DFT results

Task: estimate the r²SCANh result for LaCuF6 (R-3m).
Answer: calculated E<sub>g</sub> 2.8 eV

Task: estimate the HSE06 result for lithium aluminum diselenide (I-42d, tetragonal) (-0.8% uniaxial strain along [100]).
Answer: calculated E<sub>g</sub> 4.0 eV
Experimentally, unstrained LiAlSe2 (Pna21) has a band gap of 3.6 eV (powder, optical band gap).

Q: What does LDA give for distrontium silicate (I4/mmm, tetragonal)?
A: The C<sub>13</sub> is 96.62 GPa, the C<sub>33</sub> is 289.1 GPa, the C<sub>44</sub> is 80.60 GPa, the Poisson's ratio ν<sub>H</sub> in the Hill approximation is 0.247, the aggregate compressional wave velocity V<sub>P</sub> is 7.151 km/s and the shear sound speed (polycrystalline) is 4.147 km/s.

Q: What does r²SCAN give for LaCr<sub>2</sub>Si<sub>2</sub> (I4/mmm, tetragonal) (-1.6% uniaxial strain along [110])?
A: The DOS within ~0.2 eV of E<sub>F</sub> is 0.446 states/eV per atom, the largest single-site spin moment (m<sub>max</sub>) is 3.429 μB, the energy difference ΔE with respect to the unstrained lattice is 2.419 meV per atom and the applied uniaxial stress (σ > 0 for tension) is -2.626 GPa.

Task: estimate the PBEsol result for InGa<sub>2</sub>NAsP (Cm, monoclinic).
Answer: atomic volume 19 A^3/atom

Task: estimate the LDA result for Ge2Sn7C (Imm2).
Answer: DOS within ~0.2 eV of E<sub>F</sub> 0.252 states/eV per atom

Q: What does PBEsol give for magnesium gallium oxide (R3m, rhombohedral)?
A: The heat of formation is -2.2 eV/atom.

Task: estimate the rVV10 result for C<sub>3</sub>H<sub>12</sub>AlN (R3m, rhombohedral) (remark: doubtful).
Answer: length of lattice vector a 9.101 angstrom

Task: estimate the PBEsol result for La<sub>2</sub>RhPt<sub>3</sub>Sn<sub>4</sub> (P-4m2, tetragonal).
Answer: atomic volume 22 A^3/atom

Task: estimate the MS1 result for Ga<sub>2</sub>AlB<sub>2</sub>As<sub>5</sub> (P1, triclinic).
Answer: electron band mass 0.33 m0

Task: estimate the PBEsol result for Co<sub>2</sub>NiMoO<sub>6</sub> (R3, rhombohedral).
Answer: heat of formation -1.3 eV/atom

Q: What does r²SCAN+D3(BJ) give for α-CO (P213) (at 2 GPa)?
A: The atomic volume is 16 A^3/atom.